Within PBE, MoSeO4 (space group P2/m) (at 7.5 GPa) is found to have a DOS within ~0.4 eV of EF of 0.365 states/eV per atom and a maximum atom-resolved spin moment of 0.782 μB.
Sn₂Al₂FeMn (space group P4̄m2) (-1.2% (001) biaxial strain) was studied in LDA, where its net magnetization equals 0.38 μ_B/atom.
1T-FeCl2 (space group P-3m1) (started as octahedral (1T)) was studied in PBEsol, where its net magnetization equals 1.33 μ_B/atom. When FeCl2 (R-3m) is measured, the saturation moment per atom is 1.467 μB (single crystal, in a saturating field, 4.2 K, saturation magnetisation above the metamagnetic transition).
Ge₂Sn (space group P3m1) (-1.5% (0001) biaxial strain) was studied in PBE, where its volume per atom equals 27.3 Å3/atom.
PdCo₃ (space group C2/m) (+0.75% (001) biaxial strain) was studied in PBEsol, where its DOS within ~0.2 eV of EF equals 1.008 states/eV per atom, its electron spin polarization in an energy window around EF equals -72.10 % and its maximum atom-resolved spin moment equals 1.739 μB.
Within SevenNet-0+D3(BJ) (machine-learned potential), LaGe₂NbO₆ (space group Amm2) is found to have an E_form of -2.19 eV/atom.
Al₈Cr₄La (space group I4/mmm) was studied in PBE, where its maximum atom-resolved spin moment equals 1.130 μB.
Within GFN1-xTB (tight binding), ordered GaP₀.₅As₀.₂₅Sb₀.₂₅ (space group P4̄2m) is found to have a volume per atom of 24.3 Å3/atom.